r2SCAN run on BaCa3Se4 (Cmmm) finished: static dielectric constant = 12.7
PBEsol run on Pd4 Ru2 Sc3 Zr3 (I4/mmm, #139), -1.6% biaxial strain in the (110) plane finished: lowest zone-center optical phonon frequency (negative if imaginary) = 68.83 cm⁻¹
PBEsol run on Bi1 Li1 Sr1 (I41md, #109) finished: lowest zone-center optical phonon frequency (negative if imaginary) = 47.03 cm⁻¹
SevenNet-l3i5 (machine-learned potential) run on LiHF2 (R-3m) finished: heat of formation = -2.34 eV per atom [lab value: formation enthalpy -225.22 kcal/mol (298 K)]
HSE06 run on fluorite-type HgF2 finished: calculated E_gap = 2.89 eV
HISS+SOC run on kesterite-type Cu2ZnGeSe4 finished: calculated E_gap = 1.39 eV [lab value: band gap 1.38 eV (powder, diffuse reflectance)]
MACE-MPA-0 (machine-learned potential) run on Sr4Ti3O10 (I4/mmm), +0.8% biaxial strain in the (110) plane finished: energy difference ΔE with respect to the unstrained lattice = 1.498 meV/atom, mean in-plane normal stress in the tension-positive convention = 2.276 GPa
r2SCAN run on B1 Mg3 N3 (P4/mmm, #123), -3% biaxial strain in the (001) plane, other dimensions held finished: calculated E_gap = 0.85 eV